We ran rev-vdW-DF2 on 2H-MoS2 (space group P63/mmc) and found that its net magnetic moment μ is 0.00 μB/atom.

We ran r²SCAN on Li2Sc4HfV2N8 (space group Pc) and found that its net magnetic moment μ is 0.08 μB/atom.

When monoclinic Cu₂Sn₃SiN₄ (space group Pm) is calculated with r2SCAN+rVV10, the net magnetic moment μ is 0.00 μB/atom.

When orthorhombic LiGaAl₃As₃Se₂ (space group Imm2) is calculated with r²SCAN, the net magnetic moment μ is 0.00 μB/atom.

When hexagonal Y₂ZnAs₂Se (space group P6₃mc) is calculated with r2SCAN+rVV10, the net magnetic moment μ is 0.00 μB/atom.

When trigonal Bi₂Ge₂Se₅ (space group P3̄m1) is calculated with r2SCAN+D4, the net magnetic moment μ is 0.00 μB/atom.

We ran r²SCAN on Be15SiB2C6 (space group Imm2) and found that its net magnetic moment μ is 0.00 μB/atom.

We ran HSE on rhombohedral Mg₂AsBr (space group R3̄m) and found that its net magnetic moment μ is 0.00 μB/atom.

When olivine-type MgAl₂S₄ is calculated with r2SCANh, the net magnetic moment μ is 0.00 μB/atom.

When Mn4Rh3Pt (space group I4/mmm) is calculated with r²SCAN (remark: the magnetic order is undecided), the net magnetic moment μ is 0.00 μB/atom.

We ran r2SCAN+U on tetragonal SrCa₃Cr₄O₈ (space group P4/mmm) and found that its net magnetic moment μ is 0.00 μB/atom.

When NiIrCl5 (space group C2/m) is calculated with r2SCAN+U+rVV10, the net magnetic moment μ is 0.00 μB/atom.

When rhombohedral ZnWSiN₄ (space group R3m) is calculated with r²SCAN (remark: the magnetic order is undecided), the net magnetic moment μ is 0.04 μB/atom.

We ran r2SCAN+U on triclinic MnFeF₆ (space group P1̄) and found that its net magnetic moment μ is 0.12 μB/atom.

When monoclinic Au₂IrO₃ (space group C2/m) is calculated with r²SCAN, the net magnetic moment μ is 0.00 μB/atom.

We ran r²SCAN on monoclinic YGe₃N₃ (space group C2) and found that its net magnetic moment μ is 0.00 μB/atom.

When triclinic Ti₂OSe₂ (space group P1̄) is calculated with r2SCAN+rVV10, the net magnetic moment μ is 0.05 μB/atom.

When cubic TiTaMn₂ (space group Fm3̄m) is calculated with GGA-PBEsol (remark: the magnetic order is undecided), the net magnetic moment μ is 0.06 μB/atom.

We ran GGA-PBEsol on antiperovskite Mn₃GaC (space group Pm3̄m) and found that its net magnetic moment μ is 0.77 μB/atom. In the lab, it shows a saturation moment per atom of 0.852 μB (cubic perovskite, ferromagnetic cubic phase).

We ran HSE on trigonal NaFeO₂ (space group P3₁21) and found that its net magnetic moment μ is 0.00 μB/atom. Measurements on NaFeO2 (R-3m) find a saturation moment per atom of 1.25 μB (in a saturating field, pulsed-field magnetization to 25 T).

When BaMnSbSe4 (space group Pccm) is calculated with r²SCAN, the net magnetic moment μ is 0.00 μB/atom.

When monoclinic CsSb (space group P2₁/c) is calculated with r2SCAN+rVV10, the net magnetic moment μ is 0.00 μB/atom.

We ran r2SCAN+rVV10 on hexagonal YZr₂Te₃ (space group P6̄m2) and found that its net magnetic moment μ is 0.00 μB/atom.

When tetragonal Ba₂TeF₂ (space group I4/mmm) is calculated with r2SCAN+rVV10, the net magnetic moment μ is 0.00 μB/atom.

We ran r2SCAN+U on monoclinic FeOsO₄ (space group C2/m) and found that its net magnetic moment μ is 0.00 μB/atom.

When Cs2Mg3Te4 (space group Ibam) is calculated with r2SCAN+rVV10, the net magnetic moment μ is 0.00 μB/atom.

When triclinic ScTeI₇ (space group P1̄) is calculated with r²SCAN, the net magnetic moment μ is 0.00 μB/atom.

We ran r2SCAN+rVV10 on trigonal NiZn₂As₂Br₂ (space group P3̄m1) (remark: the magnetic order is undecided) and found that its net magnetic moment μ is 0.00 μB/atom.

We ran r2SCAN+rVV10 on trigonal CdSnSb₂ (space group P3m1) and found that its net magnetic moment μ is 0.00 μB/atom.

We ran r²SCAN on Mg7Zn2Fe21O39N (space group P1) and found that its net magnetic moment μ is 0.93 μB/atom.

When Mn2CoSi3 (space group P63/mcm) is calculated with r²SCAN, the net magnetic moment μ is 0.00 μB/atom.

We ran r2SCAN+rVV10 on orthorhombic BiSc₃F₆ (space group Cmcm) (remark: the magnetic order is undecided) and found that its net magnetic moment μ is 0.00 μB/atom.